First-principles data

| Formula | Symmetry | Case | Method | Remark | Result | expt. |
|---|---|---|---|---|---|---|
| Mn2InB2 | Cmmm | - | PET-OMat-S (machine-learned potential) | - | elastic Debye temperature 436.8 K | - |
| Li3AgBr2 | I4/mmm | - | DFT (PBEsol) | without LO-TO splitting | highest zone-center phonon 300 cm⁻¹ | - |
| TaFe2Rh | I4/mmm | with the lattice vectors of CrFe2Rh | r2SCAN meta-GGA | doubtful; without LO-TO splitting | highest zone-center phonon 307 cm⁻¹ | - |
| CdI2-type GeI2 | P-3m1 | +1.5% (0001) biaxial strain, out-of-plane dimension fixed | HSE06 hybrid DFT | - | calculated smallest direct gap 2.646 eV | unstrained GeI2 (P-3m1): band gap = 2.59 eV (optical measurement) |